Calculated properties

Q: What does DFT-PBEsol give for Te2MoO9 in P-3m1, No. 164?
A: The volume is 13.5 Å³/atom.

Task: estimate the DFT-r2SCAN result for fcc Na.
Answer: volume 37.7 Å³/atom
Experiment gives Na (Im-3m) a volume of 37.71 Å³/atom (5 K, diffraction).

Task: estimate the DFT-PBEsol result for In6AlGaTe7S in Cm, No. 8.
Answer: volume 29.7 Å³/atom

Q: What does PET-MAD-S 1.6 (machine-learned potential) give for In5AlN4As2 in Cm, No. 8?
A: The volume is 18.0 Å³/atom.

Q: What does DFT-PBE give for η2-AlCu?
A: The volume is 14.1 Å³/atom.
Experiment gives AlCu (C2/m) a volume of 14.03 Å³/atom (diffraction).

Q: What does DFT-r2SCAN give for Sc2YAlSi4O14 in C2, No. 5?
A: The volume is 11.4 Å³/atom.

Q: What does PET-MAD-S 1.6+D3(BJ) (machine-learned potential) give for the sodium lithium chloride NaLiCl2 in P4/mmm, No. 123?
A: The volume is 19.1 Å³/atom.

Q: What does r2SCAN+D3(BJ) give for ZrSn3S8 in C2/m?
A: The volume is 23.0 Å³/atom.

Q: What does SevenNet-l3i5 (machine-learned potential) give for the magnesium zinc telluride Mg3ZnTe4 in P-43m, No. 215?
A: The volume is 33.4 Å³/atom.

Task: estimate the PET-MAD-S 1.6 (machine-learned potential) result for Ta3B2Al in C2/m, No. 12.
Answer: volume 14.0 Å³/atom

Q: What does DFT-PBEsol give for the rubidium tin sulfide Rb4SnS4 in P-43m, No. 215?
A: The volume is 33.0 Å³/atom.
In experiments on Rb4SnS4 (P-43n), the volume is 33.81 Å³/atom (294 K, diffraction).

Task: estimate the PBE+D3(BJ) result for 3R-WS2.
Answer: volume 17.4 Å³/atom
As measured, WS2 (R3m) has a volume of 17.74 Å³/atom (diffraction).

Q: What does SevenNet-l3i5 (machine-learned potential) give for BaSrCa2Nb4O12 in I4mm, No. 107?
A: The volume is 13.8 Å³/atom.

Task: estimate the PET-OMat-S+D3(BJ) (machine-learned potential) result for tetragonal LaOBiS2.
Answer: volume 22.4 Å³/atom

Q: What does DFT-PBEsol give for the mercury magnesium zinc selenide HgMgZnSe3 in P1, No. 1?
A: The volume is 25.7 Å³/atom.

Task: estimate the DFT-PBE result for the indium aluminum oxide InAlO3 in R32, No. 155.
Answer: volume 10.9 Å³/atom

Task: estimate the DFT-PBEsol result for Cd2ZnS2Se in Imm2, No. 44.
Answer: volume 23.9 Å³/atom

Task: estimate the DFT-PBEsol result for the Mg-Al compound MgAl7 in R-3m, No. 166.
Answer: volume 16.9 Å³/atom

Q: What does DFT-PBEsol give for GaAlPSb in R3m, No. 160?
A: The volume is 24.6 Å³/atom.

Q: What does DFT-PBEsol give for InGa3Sb4 in P-43m?
A: The volume is 30.1 Å³/atom.

Q: What does DFT-PBEsol give for the nickel silicide NiSi2 in Fm-3m, No. 225?
A: The volume is 13.1 Å³/atom.
In the lab, it shows a volume of 13.17 Å³/atom (diffraction).

Q: What does DFT-PBEsol give for beta-tin Si in I41/amd?
A: The volume is 15.0 Å³/atom.
Experiment gives Si (Fd-3m) a volume of 20.02 Å³/atom (298 K, diffraction).

Task: estimate the DFT-PBEsol result for the hafnium titanium niobium nitride HfTiNbN3 in I4mm, No. 107.
Answer: volume 10.5 Å³/atom

Task: estimate the MEAM (force field) result for the Co-Pd compound CoPd in R-3m, No. 166.
Answer: volume 13.2 Å³/atom